DFT results

Formula	Symmetry	Case	Method	Remark	Result	measured
CdHgSSe	P3m1	-	WC	doubtful: it includes the strain energy of another functional's geometry	ΔH<sub>f</sub> -0.39 eV per atom	-
NiCu<sub>8</sub>Sb<sub>3</sub>	I-4m2	+1% uniaxial strain along [001], other dimensions held	DFT (PBEsol)	-	mean nearest-neighbor separation 2.687 angstrom; distance from antimony to the closest atom in its first coordination shell 2.656 angstrom; distance from Sb to its farthest first-shell neighbor 2.753 angstrom	-
Mg<sub>6</sub>HgSn	P4/mmm	-	r2SCAN+rVV10	doubtful: it includes the strain energy of another functional's geometry	ΔH<sub>f</sub> -0.14 eV per atom	-
CoNiSi<sub>4</sub>	P4/mmm	-1.6% uniaxial strain along [100]	DFT (PBEsol)	-	c-axis length 5.391 angstrom; ρ<sub>calc</sub> 5.069 g cm⁻³; mean nearest-neighbor separation 2.293 angstrom; distance from cobalt to the closest atom in its first coordination shell 2.285 angstrom; distance from Co to its farthest first-shell neighbor 2.297 angstrom; average transverse strain 0.477 %	-
Sn2S3O12	R-3	-3% biaxial strain in the (0001) plane, other dimensions held	HSE06@PBE	-	calculated smallest valence-to-conduction band gap at the same k-point 4.466 eV	-
hcp Li	P63/mmc	+5.4% shear strain between [11-20] and [1-100]	DFT (PBEsol)	-	DOS near E<sub>F</sub> (about ±0.2 eV) 0.486 states/eV per atom; average band velocity magnitude at E<sub>F</sub> 7.643 10⁵ m/s	-
PtNi<sub>3</sub>Ge<sub>4</sub>	Pm	+4.5% biaxial strain in the (001) plane	r2SCAN meta-GGA	doubtful: it includes the strain energy of another functional's geometry	strain energy 53.54 meV per atom	-
VNbC<sub>2</sub>	P-6m2	-	DFT (PBE)	-	mean atomic volume 10.1 Å^3/atom	-
C15 ZrMo2	Fd-3m	-	DFT (PBEsol)	-	ρ<sub>calc</sub> 8.790 g cm⁻³; mean nearest-neighbor separation 2.817 angstrom; unit-cell edge length a 7.535 angstrom; average distance from the Mo site to its 6 nearest neighbors 2.664 angstrom	density = 8605 kg/m³ (C15 Laves, polycrystal, X-ray density), a = 7.6 Å (C15)
TiSiO<sub>4</sub>	P-3m1	-	r2SCAN meta-GGA	-	unit-cell edge length a 5.424 angstrom; c-axis length 9.501 angstrom; ρ<sub>calc</sub> 1.920 g cm⁻³; mean nearest-neighbor separation 1.686 angstrom	-
fluorite-type CoSi<sub>2</sub>	-	+1% biaxial strain in the (001) plane	GFN1-xTB (tight binding)	without LO-TO splitting	maximum zone-center phonon frequency (no LO-TO splitting) 333 cm⁻¹	-
dhcp Al	P63/mmc	-	CHGNet 0.3.0 (machine-learned potential)	-	bulk elastic modulus 53 GPa	Al (phase not stated): bulk modulus = 76.4 GPa (298 K, cubic, from single-crystal elastic constants)
Pb<sub>6</sub>C<sub>5</sub>Ge	Pmm2	-	PET-OMAD-S (machine-learned potential)	-	lowest zone-center optical phonon frequency (negative if imaginary) 40.69 cm⁻¹	-
AgCuO	Cmme	-	DFT (PBEsol)	-	ΔH<sub>f</sub> -0.27 eV per atom	-
Ta<sub>2</sub>WMoS<sub>8</sub>	Cm	-	optB88-vdW	-	DOS near E<sub>F</sub> (about ±0.4 eV) 0.407 states/eV per atom	-
ScNbO<sub>4</sub>	P-4m2	-	r2SCAN0	-	calculated electronic band gap 4.39 eV	ScNbO4 (P2/c): optical gap = 4.8 eV (from a fit with excitons, not a Tauc plot, at room temperature, by diffuse reflectance, on a powder)
MgZnO<sub>2</sub>	R3m	+2% biaxial strain in the (0001) plane	rigid-ion Morse (force field)	-	mean atomic volume 12.2 Å^3/atom	-
MgCdZn4O6	P3m1	-	MACE-MPA-0 (machine-learned potential)	-	elastic constant C<sub>44</sub> 28.06 GPa; Poisson's ratio ν<sub>H</sub> in the Hill approximation 0.366; polycrystalline longitudinal sound velocity 5.540 km/s; isotropic aggregate V<sub>S</sub> 2.546 km/s; elastic Debye temperature θ<sub>D</sub> 362.8 K	-
Sr<sub>2</sub>FeOsO<sub>6</sub>	Fm-3m	-1.5% biaxial strain in the (111) plane	PET-OMat-S (machine-learned potential)	-	mean atomic volume 12.3 Å^3/atom	-
Sn	Fmmm	-	r2SCAN meta-GGA	-	DOS near E<sub>F</sub> (about ±0.4 eV) 0.517 states/eV per atom	-
IrPt<sub>2</sub>CuAl<sub>2</sub>	P-4m2	-	DFT (PBEsol)	-	unit-cell edge length a 4.337 angstrom; c-axis length 5.304 angstrom; ρ<sub>calc</sub> 11.65 g cm⁻³; mean nearest-neighbor separation 2.511 angstrom	-
BaCaF4	P4/mmm	-	HSE06@PBE	-	calculated electronic band gap 8.30 eV	-
1T'-TaTe<sub>2</sub>	-	-	r2SCAN+rVV10	-	DOS near E<sub>F</sub> (about ±0.2 eV) 0.339 states/eV per atom	-
Li3LaPBi	P3m1	-	AM05	without LO-TO splitting	maximum zone-center phonon frequency (no LO-TO splitting) 428 cm⁻¹	-
GaS	P6<sub>3</sub>mc	on the lattice of GaSe	HSE06@PBE	-	calculated smallest valence-to-conduction band gap at the same k-point 1.617 eV	unstrained GaS (P63/mmc): smallest direct gap = 2.79 eV (powder, diffuse reflectance)
Lu<sub>2</sub>Mn<sub>17</sub>C<sub>3</sub>	R-3m	-	DFT (PBE)	-	net spin moment 0.18 μB per atom	-
MgZrRuIn	P4mm	+1.5% uniaxial strain along [110]	DFT (PBE)	-	DOS near E<sub>F</sub> (about ±0.2 eV) 0.490 states/eV per atom; average band velocity magnitude at E<sub>F</sub> 4.283 10⁵ m/s	-
L10 NiFe	P4/mmm	-	WC	-	net spin moment 1.63 μB per atom	Fe0.5Ni0.5 (alloy, Fm-3m): saturation moment per atom = 1.69 μB (experimental value quoted from Swartzendruber et al.)
Y3Sc2InN6	P2/m	-	DFT (PBE)	-	CBM effective mass 0.26 m_e	-
In<sub>4</sub>SiO<sub>8</sub>	C2/m	-	r2SCAN meta-GGA	doubtful	hole effective mass m<sub>h</sub>* harmonically averaged over directions 6.891 m_e	-
MoTeSe	-	sheet	DFT-LDA	-	ionisation energy 5.32 eV	-
Cd<sub>4</sub>S<sub>3</sub>Se	Amm2	+3% uniaxial strain along [010], other dimensions held	HSE06 hybrid DFT	-	calculated electronic band gap 1.67 eV	-